Calculated properties

With HSE12s, we obtain for Fe2Co2Cu5Au3 [Cm] ((001)-plane biaxial strain: -1.5%) a density of states within about 0.4 eV of the Fermi level of 0.236 states/eV per atom, a spin polarisation near the Fermi level of -8.61 % and a largest spin moment on one atom of 3.521 μB.

In experiments on Ni0.5Pt0.5 (alloy, Fm-3m), the saturation moment per atom is 0.22 μB (average moment per atom). With DFT (LDA), we obtain for CuAu-type PtNi a magnetic moment of 0.23 μB per atom.

In experiments on C10H4N4S4 (P21/c) at ambient pressure, the optical gap is 2.61 eV (powder, diffuse reflectance). Calculations on C10H4N4S4 [P2_1/c] (P = 4 GPa) with HSE06+D3 yield a computed band gap of 2.16 eV.

In the lab, Cu (Fm-3m) shows a band gap of 0 eV (a metal, no gap). With DFT-PBEsol, we obtain for fcc copper a computed band gap of 0.00 eV.